AuLaSe$_2$ [C2/m], -3% isotropic strain within the (001) plane | r²SCAN | volume: 30 Å³ per atom
Na2InSbIBr5 [P1] | PET-MAD-S 1.6 (machine-learned potential) | volume: 34 Å³ per atom
Cu$_4$AgLi$_5$ [Cmmm], -1.5% strain applied along the [100] axis | MACE-MPA-0 (machine-learned potential) | volume: 14 Å³ per atom
thortveitite-type In2Ge2O7 [C2/m] | LDA | volume: 13 Å³ per atom [lab value: volume = 12.73 Å³/atom (300 K, diffraction)]
rutile SnO$_2$ | GGA-PBEsol | volume: 12 Å³ per atom [lab value: volume = 11.97 Å³/atom (diffraction)]
TeAsCl [P6$_3$mc], +1.2% strain applied along the [1$\bar{1}$00] axis | PET-MAD-S 1.6+D3(BJ) (machine-learned potential) | volume: 27 Å³ per atom
LaNiPdAs2 [I-4m2], +1% biaxial strain in the (110) plane | GGA-PBEsol | volume: 18 Å³ per atom
AgYF$_4$ [P4/mmm] | PET-MAD-S 1.6 (machine-learned potential) | volume: 14 Å³ per atom
Sn$_2$PbSe$_3$ [P$\bar{3}$m1] | N12 | volume: 27 Å³ per atom
NbHf$_2$VC$_4$ [Pmmm] | r²SCAN | volume: 11 Å³ per atom
Au2SiSb [R3m] | rev-vdW-DF2 | volume: 21 Å³ per atom
NiFeHfSi$_2$ [I$\bar{4}$m2] | HSE06 | volume: 13 Å³ per atom
AuInSSe [I212121] | HSE06 (remark: doubtful: this method may have relaxed the cell to another structure than the given one) | volume: 26 Å³ per atom
Cd2ThS4 [Cmmm] | SevenNet-l3i5 (machine-learned potential) | volume: 25 Å³ per atom
K$_2$FrF$_3$ [P$\bar{3}$m1], +2.4% strain applied along the [0001] axis | PET-MAD-S 1.6 (machine-learned potential) | volume: 23 Å³ per atom
Al$_2$GaInP$_4$ [P$\bar{4}$m2] | vdW-DF3-opt2 | volume: 22 Å³ per atom
BaLuAgSe3 [Cmcm] | GGA-PBEsol | volume: 25 Å³ per atom
KPO$_3$ [R3m] | GGA-PBEsol | volume: 17 Å³ per atom [lab value: KPO3 (Pnma): volume = 17.11 Å³/atom (diffraction)]
ZnMgSeS [P1] | r²SCAN | volume: 22 Å³ per atom
ScTlF$_6$ [R$\bar{3}$] | r²SCAN (remark: doubtful: two programs disagree under PBEsol) | volume: 15 Å³ per atom
Sn$_3$PtLa$_2$ [Imm2] | PET-OMAD-S (machine-learned potential) | volume: 27 Å³ per atom
WP2 [Cmc21], +1% biaxial strain in the (001) plane | HISS | volume: 15 Å³ per atom [lab value: unstrained WP2 (Cmc21): volume = 14.64 Å³/atom (diffraction)]
HgAg$_2$GeS$_4$ [I$\bar{4}$2m] | mBEEF | volume: 23 Å³ per atom
SnCa$_2$O$_4$ [Pbam] | PET-MAD-S 1.6 (machine-learned potential) | volume: 13 Å³ per atom [lab value: volume = 13.02 Å³/atom (diffraction)]